Simulation summary

With HSE06, we obtain for Hf2TiCrN4 (P2/m) a largest spin moment on one atom of 2.517 μB.
Calculations on MoIn2SbO8 (Cmmm) with PBEsol+SOC yield a largest spin moment on one atom of 0.798 μB and a largest orbital moment on one atom, in size of 0.018 μB.
With PBEsol, we obtain for γ-manganese sulfide (P6_3mc) (spins up-up-down-down) a largest spin moment on one atom of 4.212 μB and an energy relative to the parallel start of -126.5 meV per Mn atom. In the lab, MnS (wurtzite, P63mc) shows an ordered moment of 5 μB (for Mn).
With HSE06, we obtain for cesium rubidium nickel bromide (CsRbNiBr5) (Imm2) (on the lattice of CsRbNiCl5) a largest spin moment on one atom of 1.094 μB.
Calculations on FeNb2O6 (P42/mnm) with HSE12 yield a largest spin moment on one atom of 3.645 μB. In experiments on FeNb2O6 (Pbcn), the ordered moment is 3.87 μB (for Fe, 4.2 K).
Calculations on cadmium iron mercury telluride (Cd2FeHgTe4) (Pmm2) (+1.5% uniaxial strain along [010]) with r²SCAN yield a largest spin moment on one atom of 3.433 μB, an energy relative to the unstrained cell of 0.993 meV/atom and a uniaxial stress, positive in tension of 0.633 GPa.
With HSE06, we obtain for barium osmium iron oxide (BaOsFeO6) (P-31m) a largest spin moment on one atom of 2.824 μB.
With r²SCAN, we obtain for Sc2MnTeO8 (Cmmm) (spins ferromagnetic) a largest spin moment on one atom of 2.872 μB and a median energy of the optical transitions of 6.459 eV.
With LDA, we obtain for PbFe4As10O22 (P-1) (+1% biaxial strain in the (001) plane) (remark: not the ground state) a largest spin moment on one atom of 3.646 μB.
With MGGAC, we obtain for Cs2MoOCl5 (I4mm) a largest spin moment on one atom of 0.886 μB.
Calculations on C2CuN2Se2 (C2/m) (at 1 GPa) with HSE06+D3(BJ) (remark: doubtful) yield a largest spin moment on one atom of 0.382 μB.
Calculations on vanadium silver oxide (V2AgO6) (P-1) (at 8 GPa) with HSE06 (remark: doubtful: the run may have ended in a false, metastable or unconverged electronic or spin state) yield a largest spin moment on one atom of 0.055 μB.
With r²SCAN0, we obtain for alpha-oxygen (-4.5% biaxial strain in the (100) plane) a largest spin moment on one atom of 0.851 μB.
With BEEF-vdW, we obtain for rubidium manganese hydride (Rb2MnH4) (I4/mmm) (remark: not the ground state; doubtful: it relaxed to a cell whose proportions differ from the given one's by over 8%) a largest spin moment on one atom of 4.393 μB.
Calculations on Eu2H3Cl (P-3m1) with LDA+U yield a largest spin moment on one atom of 6.737 μB.
Calculations on calcium ruthenium copper oxide (Ca2RuCuO6) (R3) (on the lattice of Ca2RuAgO6) with HLE16 yield a largest spin moment on one atom of 1.366 μB.
With PBEsol, we obtain for alpha-MnMoO4-type chromium vanadate (at 4.5 GPa) a largest spin moment on one atom of 2.568 μB. Measurements on CrVO4 (Cmcm) at ambient pressure find an ordered moment of 2.1 μB (powder, for Cr, 4.2 K, low-resolution neutron diffraction).
With OFR2, we obtain for AgNiRhCl6 (P-31m) a largest spin moment on one atom of 1.481 μB.
Calculations on ilmenite NiTiO3 (R-3) (-2% uniaxial strain along [0001]) with PBEsol yield a largest spin moment on one atom of 1.481 μB, an energy relative to the unstrained cell of 2.646 meV/atom and a uniaxial stress, positive in tension of -4.106 GPa. In the lab, unstrained NiTiO3 (R-3) shows an ordered moment of 2.25 μB (for Ni).
Calculations on FePd4 (I4/m) (spins parallel) with v2-sregTM yield a largest spin moment on one atom of 3.301 μB.
With HSE06, we obtain for InCrFCl2 (P4/mmm) (spins up-up-down) a largest spin moment on one atom of 3.097 μB and an energy relative to the parallel start of -10.12 meV per Cr atom.
With r²SCAN, we obtain for strontium copper fluoride (Sr2CuF6) (Cmce) (+1% uniaxial strain along [100], other dimensions held) a largest spin moment on one atom of 0.750 μB, an energy relative to the unstrained cell of 0.352 meV/atom and a uniaxial stress, positive in tension of 1.370 GPa.
Calculations on calcium manganese sulfide (Ca2MnS3) (C2/m) (at 2 GPa) with HSE06 yield a largest spin moment on one atom of 4.419 μB.
Calculations on cadmium vanadium fluoride (CdVF6) (Fm-3m) (spins ferromagnetic) with PBEsol yield a largest spin moment on one atom of 0.828 μB.
Calculations on Gd3AsO7 (C222_1) with HSE06 yield a largest spin moment on one atom of 6.841 μB.
Calculations on cuprous ferrite (P6_3/mmc) (spins up-up-down-down) with HSE06 yield a largest spin moment on one atom of 1.033 μB. As measured, CuFeO2 (R-3m) has an ordered moment of 4.4 μB (for Fe, by neutron diffraction).
Calculations on potassium nickel oxide (K4NiO4) (C2/m) (spins alternating (110) planes) with r²SCAN yield a largest spin moment on one atom of 0.967 μB and an energy relative to the ferromagnetic start of 0.17 meV per Ni atom.
Calculations on C10H12Br2CuN4O2 (P-1) (at 4 GPa) with rVV10 yield a largest spin moment on one atom of 0.478 μB.
Calculations on lithium chromium sulfide (LiCrS2) (C2/m) (at 1.5 GPa) with PBEsol+U yield a largest spin moment on one atom of 2.793 μB. In the lab, LiCrS2 (phase not stated) at ambient pressure shows an ordered moment of 2.26 μB (for Cr, 4.2 K).
With r²SCAN, we obtain for gadolinium yttrium copper oxide (GdY3Cu2O8) (Amm2) a largest spin moment on one atom of 6.908 μB.
Calculations on K2H4CoTe2O10 (P-1) with PBEsol (remark: doubtful) yield a largest spin moment on one atom of 0.768 μB and a median energy of the optical transitions of 1.260 eV.
Calculations on indium chromium nickel selenide (InCr4NiSe8) (F-43m) (+1.5% uniaxial strain along [001]) with HSE06 (remark: doubtful) yield a largest spin moment on one atom of 3.237 μB.